NdNbO4 (C2/c): theory against experiment

Volume
- calculated, DFT (r2SCAN): 13.41 Å³/atom
- calculated, hybrid DFT (HSE06): 13.33 Å³/atom
- lab: 13.14 Å³/atom (diffraction)

Thermal expansion at 300 K
- calculated, DFT-PBEsol: 12.4 10⁻⁶/K
- calculated, PBEsol, quasi-harmonic to first order: 11.2 10⁻⁶/K
- calculated, r2SCAN, quasi-harmonic to first order: 15.7 10⁻⁶/K
- lab: 10.3 10⁻⁶/K (fergusonite, dilatometry)

Static dielectric constant
- calculated, DFT (r2SCAN): 20.6
- lab: 19.6 (ceramic, microwave frequency)